Simulation summary

- AlInO$_3$ (R3c, No. 161), +1.5% biaxial strain in the (0001) plane, other dimensions held: GGA-PBE energy relative to the unstrained cell 6.596 meV/atom, mean in-plane stress, positive in tension 6.908 GPa
- TaGa3 (I4/mmm), at 3 GPa: r²SCAN volume 15 Å³ per atom; vs experimental value: TaGa3 (I4/mmm) at ambient pressure: volume = 16.05 Å³/atom (diffraction)
- AlB2-type hafnium diboride (P6/mmm, No. 191), +1.6% uniaxial strain along [0001]: r²SCAN volume 10 Å³ per atom; vs experimental value: unstrained HfB2 (P6/mmm): volume = 9.90 Å³/atom (diffraction)
- B2 CuY: GGA-PBE volume 21 Å³ per atom
- Cs2PtCl4 (P4/mmm): HSE06@PBE calculated smallest direct gap 3.619 eV
- GeN$_8$Si$_5$ (Pm, No. 6), +1.5% uniaxial strain along [100], other dimensions held: GGA-PBEsol (remark: doubtful) electron effective mass 0.45 electron masses
- Na$_2$NbO$_4$Zn (P$\bar{6}$m2, No. 187), on the lattice of Na2ZnVO4: GGA-PBE mean distance to the nearest neighbour 2.007 Å, mean distance from the Nb site to its 2 nearest neighbours 1.896 Å
- trigonal cesium antimony chloride (P$\bar{3}$m1, No. 164): PET-OMat-S (machine-learned potential) volume 36 Å³ per atom; vs experimental value: Cs3Sb2Cl9 (P321): volume = 33.68 Å³/atom (diffraction)
- B$_6$Ba$_2$NiO$_{12}$ (R$\bar{3}$, No. 148): PET-OMat-S (machine-learned potential) bulk modulus 62 GPa
- C$_3$Si$_3$SnTa (Pmm2, No. 25): PET-OMAD-S (machine-learned potential) lowest optical phonon at the zone centre (negative if imaginary) -251.8 cm⁻¹
- Bi$_2$SZn$_4$ (P4/mmm, No. 123): PW91 density of states within about 0.2 eV of the Fermi level 0.392 states/eV per atom
- CsCl-type cesium iodide, at 4.5 GPa: r²SCAN volume 40 Å³ per atom; vs experimental value: CsI (Pm-3m) at ambient pressure: volume = 47.62 Å³/atom (diffraction)
- AsI$_3$ (arsenic(III) iodide) (R$\bar{3}$, No. 148), at 1 GPa: r2SCAN+D3(BJ) (remark: doubtful) electron effective mass 0.50 electron masses
- Ni$_2$Rh (P$\bar{3}$m1, No. 164): GGA-PBE lowest optical phonon at the zone centre (negative if imaginary) 107.7 cm⁻¹
- K3TaNb2O9 (Cm), +2% biaxial strain in the (001) plane: GGA-PBE electron effective mass 0.51 electron masses
- HfO$_8$Si$_2$Zr (Amm2, No. 38): GW (G0W0@PBE) calculated smallest direct gap 4.756 eV